CdZn3Se4 (space group Pmn21) | DFT-HSE06 | calculated band-gap energy: 2.21 eV [experimental value: CdZn3Se4 (alloy, F-43m): band gap = 2.46 eV (film, 15 K, photoluminescence)]
ZnSnGe4As2 (space group P-4m2) | DFT-HSE06 | calculated band-gap energy: 0.00 eV
AgHg₂GaS₄ (space group Pmn2₁) | HSE06 with spin-orbit coupling | calculated band-gap energy: 1.26 eV
ZnCo₃S₄ (space group P3m1) | DFT-HSE06 | calculated band-gap energy: 2.39 eV
RbSnSb (space group P63mc) | DFT-HSE06 | calculated band-gap energy: 0.64 eV
SrTa₂O₆ (space group P4/mmm) | DFT-HSE06 | calculated band-gap energy: 3.63 eV [experimental value: SrTa2O6 (orthorhombic, Pnma): band gap = 4.4 eV]
AlS (space group C2/m) | DFT-HSE06 | calculated band-gap energy: 2.25 eV
Be2Si5N8 (space group P21/m) | DFT-r2SCAN | calculated band-gap energy: 5.01 eV